In experiments on ZrCo (Pm-3m), the formation enthalpy is -71.6 kJ/mol (298 K, direct synthesis calorimetry). We ran GGA-PBEsol on B2 ZrCo in Pm-3m and found that its formation energy per atom is -0.3 eV atom⁻¹.
When CaZn(CO3)2 in I-42d is calculated with r²SCAN, the formation energy per atom is -1.9 eV atom⁻¹.
We ran r²SCAN on CrNdAsO in P4/nmm and found that its formation energy per atom is -2.0 eV atom⁻¹.
We ran r²SCAN on Co2FeTi in Fm-3m and found that its formation energy per atom is -0.3 eV atom⁻¹.
We ran r²SCAN on NaMn2GaO4 in I-42m and found that its formation energy per atom is -1.9 eV atom⁻¹.
In the lab, AlO2H (Pnma) shows a formation enthalpy of -2000 kJ/mol for Al2O3(H2O), or -2.591 eV/atom (diaspore, 298 K). When diaspore (AlO2H) is calculated with r²SCAN, the formation energy per atom is -2.5 eV atom⁻¹.
When Ca2NBr in R-3m is calculated with r²SCAN, the formation energy per atom is -1.6 eV atom⁻¹.
When SrCoO2 in P4/nmm is calculated with r²SCAN, the formation energy per atom is -1.8 eV atom⁻¹.